Calculated properties

ZnGeO₃ in Pnma; DFT (r2SCAN); volume 9.3 Å³ per atom
ScGeTe₄ in Cmc2₁; r2SCAN+D4; volume 30.1 Å³ per atom
PbZn₃₁O₁₆S₁₆ in C2; r2SCANh; volume 15.4 Å³ per atom
MgTiN₂ in I4̄2d; DFT (r2SCAN); volume 12.5 Å³ per atom
Y₂IrGe₂ in C2/m; hybrid DFT (HSE06); volume 20.6 Å³ per atom
Nb₃WSe₈ in Cm; r2SCAN+rVV10; volume 21.9 Å³ per atom
Rb₂GeTe₅ in I4/mcm; DFT (r2SCAN); volume 37.2 Å³ per atom
LuIrSi in Pnma; DFT (r2SCAN); volume 17.0 Å³ per atom [experimental value: volume = 16.97 Å³/atom (diffraction)]
Hf2Be2Tl in P4/mbm; DFT (r2SCAN); volume 16.2 Å³ per atom
In₃O₄ in Fd3̄m; DFT (r2SCAN); volume 14.2 Å³ per atom
A15 Mo₃Ge in Pm3̄n; DFT (r2SCAN); volume 15.0 Å³ per atom
YCu₄Al in Cmmm; DFT (r2SCAN); volume 15.1 Å³ per atom
V₆CoPd in Pm3̄; DFT (r2SCAN); volume 13.0 Å³ per atom
Sr₃Sb₄ in Fdd2; r2SCAN+rVV10; volume 34.6 Å³ per atom
Fe₅Ga₃Sn₂ in Cmcm; DFT (r2SCAN); volume 15.3 Å³ per atom
In₄SbTe₃ in I4/mmm; r2SCAN+rVV10; volume 29.0 Å³ per atom
Ca₂GaSi in Amm2; DFT (r2SCAN); volume 25.0 Å³ per atom
Nd₂Au₅Zn₅ in Pmmm; DFT (r2SCAN); volume 18.9 Å³ per atom
KAgBiCl₅ in C2/c; HSEsol; volume 30.9 Å³ per atom
Rb3Au3Bi2 in R-3m; r2SCAN+rVV10; volume 33.0 Å³ per atom
AlVO₄ in P1̄; DFT (r2SCAN); volume 11.8 Å³ per atom
In₃AsSe₃ in Cm; r2SCAN+rVV10; volume 29.2 Å³ per atom
NaCu11(PO4)4 in Cm, no spin; r2SCANh; volume 11.7 Å³ per atom
tetragonal rutile SnO₂; r2SCAN+rVV10; volume 12.0 Å³ per atom [experimental value: volume = 11.92 Å³/atom (diffraction)]